crystal, space group, theory, volume [Å³/atom], measured
K3FeO3, C2/m, r2SCAN+rVV10, 17.4, volume = 18.04 Å³/atom (diffraction)
NaZnP, P4/nmm, r2SCAN, 18.5, -
AgAsS₂, Cc, PBE, 21.8, AgAsS2 (R-3): volume = 21.44 Å³/atom (diffraction)
PuRu₂Si₂, I4/mmm, PBE, 16.9, -
Mn₂FeIrSi, P2₁, r2SCAN, 13.6, -
KSc₂F₇, Cmmm, r2SCAN, 13.9, -
Ba2TeCl3, I4/mmm, r2SCAN+rVV10, 34.4, -
Ni₉Fe₄O₁₅, P3, r2SCAN+U, 9.7, -